Calculated properties

1. bismuth(III) bromide (space group C2/m, no. 12): DD-RSH-CAM with spin-orbit coupling calculated excess of the least direct gap over the band gap by DD-RSH-CAM 0.00 eV
2. strontium dihydride (space group I4/mmm, no. 139): hybrid DFT (HSE06) net magnetic moment 0.00 μB per atom
3. RuPtP (space group F-43m): DFT (r2SCAN) formation energy -0.54 eV per atom
4. MgAuCd (space group I4mm, no. 107), wavelength: 350, thickness: 10: DFT (PBEsol) least plasma energy over polarisations 7.37 eV, ratio of the second-greatest to the greatest of the three principal plasma energies 1, reflectance at 350 nm 73 %, plasmonic quality −ε1/ε2 at 350 nm 1.65, lightness L* 86, redness a* 1
5. Ca3PdGa5 (space group P-62m, no. 189): DFT (r2SCAN) mean absorption of a small sphere in water from 700 to 1350 nm 5.0 μm² per μm³, mean absorption of a small sphere in water from 400 to 700 nm 25.0 μm² per μm³
6. K2Mg3AgSb3 (space group P-6, no. 174): DFT (r2SCAN) formation energy -0.57 eV per atom
7. Sr2CaPN (space group Ima2): DFT (r2SCAN) calculated band gap 1.35 eV
8. antiperovskite Ba3SnO: DFT (r2SCAN) net magnetic moment 0.00 μB per atom
9. Cs2NaInCl6 (space group Fm-3m): hybrid DFT (HSE06) calculated least direct gap 4.58 eV [expt.: optical gap = 4.9 eV (powder, UV-vis absorption)]
10. double perovskite Ca2CrSbO6: r2SCAN+U largest atomic moment 2.44 μB, magnetisation 0.30 T, lead of parallel spins over the best other order 3 meV per magnetic atom [expt.: ordered moment = 2.564 μB (for Cr, 2 K, neutron powder diffraction), saturation moment per atom = 0.236 μB (powder, 5 K, magnetometry)]
11. Ti2Re (space group P-3m1): DFT (PBE) volume 15.8 Å³ per atom
12. Ba2PdHg (space group Amm2): DFT (r2SCAN) density 6.93 g/cm³, cohesive energy 2.72 eV/atom, states at Fermi level 0.725 per eV per atom
13. LiScMo2O8 (space group P-3m1, no. 164): DFT (r2SCAN) electronic permittivity by r2SCAN 3.59
14. Nb4ReRu3 (space group Im-3m, no. 229): DFT (r2SCAN) density 11.26 g/cm³, cohesive energy 6.77 eV/atom, states at Fermi level 1.06 per eV per atom
15. CsBi3S5 (space group Pnma, no. 62): r2SCAN+rVV10 volume 29.0 Å³ per atom [expt.: volume = 28.82 Å³/atom (diffraction)]
16. Ra2SrCl6 (space group P-62m, no. 189): r2SCAN+rVV10 volume 28.7 Å³ per atom
17. Y2AlSi2 (space group Immm, no. 71): r2SCAN, from the optical spectrum plasma energy of the free electrons 4.06 eV
18. K3Cd2In2As4 (space group I-4m2): DFT (r2SCAN) net magnetic moment 0.00 μB per atom
19. LiSc(SO4)2 (space group R3): r2SCAN+rVV10 lowest optical vibration at Γ 65 cm⁻¹, highest vibration at Γ, with the longitudinal shift 1374 cm⁻¹
20. yellow thallium monoiodide: rev-vdW-DF2 calculated excess of a free layer's least direct gap over its band gap 0.00 eV, depth of a free layer's highest filled level below the vacuum's 5.37 eV, step in the vacuum level across a free layer 0.00 eV, calculated excess of a free layer's band gap over the crystal's 0.69 eV, net moment of a free layer 0 μB per nm²
21. AcNiGe3 (space group I4mm, no. 107): DFT (r2SCAN) phonon-limited resistivity at 300 K along the best direction in r2SCAN 10.58 μΩ cm, ratio of the highest to the lowest resistivity by direction in r2SCAN 3.58, phonon-limited resistivity at 77 K by Ziman's formula 2.29 μΩ cm, rise of the phonon-limited resistivity with temperature at 300 K in r2SCAN 0.358 % per K, Drude lifetime of the electrons at 300 K in r2SCAN 15.8 fs, plasma energy in r2SCAN 4.71 eV
22. YRe2SiC (space group Cmcm, no. 63): DFT (r2SCAN) density 10.75 g/cm³, energy above competing phases -29 meV/atom, cohesive energy 6.84 eV/atom, states at Fermi level 0.43 per eV per atom
23. CaPtCd (space group Pnma, no. 62): DFT (r2SCAN) share of sunlight that a flat surface absorbs 40 %, plasmonic quality −ε1/ε2 at 633 nm 0.28, reflectance at 633 nm 57 %, transmittance of daylight through a film 10 nm thick 31 %, contrast of the reflectance between polarisations at 633 nm 7 points, ratio of the second-greatest to the greatest of the three principal plasma energies 0.99
24. LiLuTl2 (space group P4/mmm, no. 123): DFT (PBEsol) logarithmic mean energy of the phonons that couple 7.4 meV, London penetration depth without defects 42 nm, coherence length without defects 4193 nm, product of λ and the phonons' mean square energy 52 meV²